Computed values

AlAgLa$_{4}$ (P4/mmm)
functional: r²SCAN+rVV10
cell volume per atom: 29.4 A^3/atom

Sn$_{4}$Cu$_{4}$Pd$_{3}$Ni$_{5}$ (Pmmm)
functional: r²SCAN+rVV10
cell volume per atom: 13.7 A^3/atom

Ag$_{3}$Au$_{2}$Pd$_{2}$ (C2/m)
functional: PET-OMAD-S (machine-learned potential)
cell volume per atom: 16.0 A^3/atom

ordered Hf$_{2.5}$Ti$_{0.5}$Si$_{2}$ (P4/m)
functional: PET-MAD-S 1.6 (machine-learned potential)
cell volume per atom: 17.5 A^3/atom

Al$_{2}$CaTe$_{4}$ (I422)
functional: PET-MAD-S 1.6 (machine-learned potential)
cell volume per atom: 31.9 A^3/atom

ordered KNa$_{0.5}$Li$_{1.5}$NiO$_{2}$ (C222)
functional: PET-OMat-S (machine-learned potential)
cell volume per atom: 14.2 A^3/atom

Na2MnBr2Cl2 (Pmm2)
functional: PBEsol
cell volume per atom: 26.2 A^3/atom

ordered PbSnSe$_{0.5}$Te$_{1.5}$ (C2/m)
functional: r2SCAN
cell volume per atom: 32.2 A^3/atom

GaSiO$_{3}$ (P-31m)
functional: r2SCAN
cell volume per atom: 11.5 A^3/atom

Ni$_{4}$Pd (C2/m)
functional: PBEsol
cell volume per atom: 11.3 A^3/atom

BaSrCaAg3O6 (Cm)
functional: LDA
cell volume per atom: 14.3 A^3/atom

Cd$_{2}$Mg$_{2}$AsSe$_{2}$I (P1)
functional: PET-OMat-S (machine-learned potential)
cell volume per atom: 30.9 A^3/atom

Al$_{3}$IrTa$_{2}$ (P6$_{3}$/mmc)
functional: MACE-MPA-0 (machine-learned potential)
cell volume per atom: 15.6 A^3/atom

PtSnVSe$_{6}$ (Cm)
functional: rVV10
cell volume per atom: 23.4 A^3/atom

Zn$_{3}$Hf$_{5}$ (P4/mmm)
functional: MACE-MPA-0 (machine-learned potential)
cell volume per atom: 19.3 A^3/atom

V$_{2}$CdCaO$_{7}$ (C2)
functional: LDA
cell volume per atom: 13.9 A^3/atom

Au$_{7}$PtTi (Imm2)
functional: HSE06
cell volume per atom: 17.2 A^3/atom

Ta3Ni4 (I4/mmm)
functional: PBEsol
cell volume per atom: 13.5 A^3/atom

Pd6Au3In2Sb (Immm)
functional: PBEsol
cell volume per atom: 16.5 A^3/atom

Ti$_{6}$Ge$_{2}$Pt (P-62m)
functional: PET-OMat-S (machine-learned potential)
cell volume per atom: 16.6 A^3/atom

CuPd$_{2}$Fe (I4/mmm)
functional: PBEsol
cell volume per atom: 13.2 A^3/atom

ordered Zr$_{0.5}$Ti$_{0.5}$NiSi (Amm2)
functional: PBEsol
cell volume per atom: 14.4 A^3/atom

TiSr$_{4}$Ba$_{2}$O$_{8}$ (I4/mmm)
functional: r2SCAN
cell volume per atom: 18.1 A^3/atom

Mg$_{2}$BeSeS$_{2}$ (Cm)
functional: PET-OMAD-S (machine-learned potential)
cell volume per atom: 20.6 A^3/atom

VWBC (Pm)
functional: r2SCAN
cell volume per atom: 9.4 A^3/atom

Mn$_{2}$MoSi (C2/m)
functional: PET-OMat-S (machine-learned potential)
cell volume per atom: 12.1 A^3/atom

AuLaSi (Cmcm)
functional: r2SCAN
cell volume per atom: 23.4 A^3/atom

CoTa$_{2}$ (I4/mcm)
functional: r2SCAN
cell volume per atom: 15.3 A^3/atom
measured: volume = 15.49 Å³/atom (diffraction)

NpH$_{2}$ (Fm-3m)
functional: r2SCAN
remark: not the ground state
cell volume per atom: 12.1 A^3/atom

Ta3In (P4/mmm)
functional: r2SCAN
cell volume per atom: 18.7 A^3/atom

Ba4SrMg3Si4 (Pm)
functional: MACE-MPA-0 (machine-learned potential)
cell volume per atom: 30.0 A^3/atom

CmCl$_{3}$ (P6$_{3}$/m)
functional: r2SCAN
cell volume per atom: 25.2 A^3/atom